First-principles data

Task: estimate the LDA result for YInO3 (Pnma).
Answer: calculated band gap 2.68 eV
Measurements on YInO3 (P63cm) find a band gap of 3.8 eV (powder, diffuse reflectance edge).

Q: What does HSE06 give for Nb5W2(100) (#139) (film thickness 4.8 Å)?
A: The calculated band gap is 0.00 eV.

Q: What does optB88-vdW give for Ta2WMo2(010) (#42) (film thickness 6.8 Å)?
A: The calculated band gap is 0.00 eV.

Q: What does HSE06 give for the (110) surface of Sc4ZrRh5 (P4/mmm) (9.0 Å film)?
A: The calculated band gap is 0.00 eV.

Q: What does HSEsol give for a sheet of 3R-WS2 (R3m) (2 layers)?
A: The calculated band gap is 1.86 eV.
In the lab, WS2 (R3m) shows an optical gap of 1.95 eV (film, 1 layer, 295 K, micro-photoluminescence peak).

Q: What does HSE06 give for Sc4STe5 (C2/m)?
A: The calculated band gap is 0.00 eV.

Q: What does HSE06 give for a film, in (001) orientation, of ZrMnGe (thickness ≈ 14 Å, indices referred to the ordered cell, Ti substituted for the outermost Zr)?
A: The calculated band gap is 0.00 eV.

Task: estimate the HSE06 result for Cs2NiPo2 (#71).
Answer: calculated band gap 1.20 eV

Q: What does HSE06 give for Ga4AlAs5(100) (#82) (film thickness 18.0 Å)?
A: The calculated band gap is 1.35 eV.
Experimentally, Al0.2Ga0.8As (alloy, F-43m) has a band gap of 1.76 eV (film, low temperature, -400 mV bias, photocurrent onset).

Task: estimate the r²SCAN result for GaAl4PSb4 (#44).
Answer: calculated band gap 0.78 eV

Q: What does HSE06 give for In4SbSe3 (I4/mmm)?
A: The calculated band gap is 0.00 eV.

Q: What does HSE06 give for a film, in (110) orientation, of RhNiCuGa (ca. 8 Å thick, outermost copper exchanged for silver)?
A: The calculated band gap is 0.00 eV.

Q: What does HSE12s give for Pd5Sn(10-10) (#155) (film thickness 5.5 Å)?
A: The calculated band gap is 0.00 eV.

Q: What does HSE06 give for Ti2TaGe2(100) (#127) (film thickness 6.8 Å)?
A: The calculated band gap is 0.00 eV.

Q: What does PBEsol give for Mg2Au3Ag4 (#12)?
A: The calculated band gap is 0.00 eV.

Q: What does HISS give for a film, in (111) orientation, of V (ca. 8 Å thick, outermost vanadium exchanged for tantalum)?
A: The calculated band gap is 0.00 eV.